compound & symmetry & case & method & volume [Å³ per atom] & observed \\
\hline
rhombohedral Tl3BS3 & R3m & - & r²SCAN+rVV10 & 25.3 & Tl3BS3 (P21/m): volume 24.98 Å³/atom (diffraction) \\
CdI2-type CoO2 & - & - & r²SCAN & 10.2 & CoO2 (Cm): volume 10.12 Å³/atom (diffraction) \\
trigonal TlLaTeSe & P3m1 & - & r²SCAN & 35.9 & - \\
LiSr2Cu3Se4 & Pmn21 & - & r²SCAN+rVV10 & 20.4 & - \\
monoclinic MgW2S7 (magnesium tungsten sulfide) & C2 & - & r²SCAN+rVV10 & 28.0 & - \\
Bi(IO3)2Cl & P-1 & - & vdW-DF3-opt2 & 20.6 & - \\
hexagonal AcPdGe (actinium palladium germanide) & P-6m2 & - & r²SCAN & 24.9 & - \\
monoclinic K2Zr3Se6 (potassium zirconium selenide) & C2/m & nonmagnetic calculation & GGA-PBE & 27.8 & - \\
CsTi3Bi5 & P6/mmm & - & r²SCAN+rVV10 & 30.2 & - \\
orthorhombic ThRe2SiC & Cmcm & - & r²SCAN & 16.2 & - \\
monoclinic KLa2CuTe4 (potassium lanthanum copper telluride) & P2/m & - & r²SCAN & 35.1 & - \\
tetragonal Th-Pd compound ThPd2 & I4/mmm & - & r²SCAN & 20.9 & - \\
monoclinic SnS2Cl2 & P2_1/c & - & HSE06+D3 & 23.3 & - \\
hexagonal NiRhSi (nickel rhodium silicide) & P-62m & - & r²SCAN & 12.0 & - \\
trigonal KAgBr2 (potassium silver bromide) & P3m1 & - & r²SCAN+rVV10 & 32.3 & - \\
NiBe4Al & R3m & - & r²SCAN & 9.5 & - \\
hexagonal Ca2Fe12P7 (calcium iron phosphide) & P-6 & - & r²SCAN & 13.0 & - \\
tetragonal Pt-Cu-Zn compound Pt13Cu2Zn5 & P4/mmm & - & r²SCAN & 14.4 & - \\
Ta2GaC MAX phase & - & - & r²SCAN & 14.2 & - \\
LaTa3B2 & P6/mmm & - & r²SCAN+rVV10 & 16.6 & - \\
hP6-WB2 & - & - & r²SCAN & 9.5 & WB2 (P6/mmm): volume 8.03 Å³/atom (diffraction) \\
orthorhombic Ni-In compound NiIn2 & Cmcm & - & r²SCAN & 19.3 & - \\
tetragonal ZnCN2 & I-42d & - & r²SCAN & 13.1 & volume 13.16 Å³/atom (293 K, diffraction) \\
cubic Lu2MgO4 (lutetium magnesium oxide) & Fd-3m & - & r²SCAN & 13.5 & - \\
orthorhombic Ho4Ru4Ir4Si8H & Fmm2 & nonmagnetic calculation & r²SCAN & 15.6 & - \\
CsCl-type ZrIr & - & - & r²SCAN & 17.9 & volume 18.26 Å³/atom (diffraction) \\
cubic Y-Al compound YAl & Pm-3m & - & r²SCAN+rVV10 & 23.2 & - \\
triclinic CaSiSe3 & P-1 & - & r²SCAN & 29.9 & - \\
monoclinic LaCBr & C2/m & - & r²SCAN+rVV10 & 25.2 & - \\
monoclinic Ba2InN (barium indium nitride) & Pm & nonmagnetic calculation & r²SCAN+rVV10 & 30.3 & - \\
rhombohedral Ba-Sr-Pd-Cd compound Ba2Sr2Pd11Cd2 & R-3m & - & r²SCAN & 21.3 & - \\
tetragonal Ca3PBrCl2 & P4/mmm & - & r²SCAN & 27.1 & - \\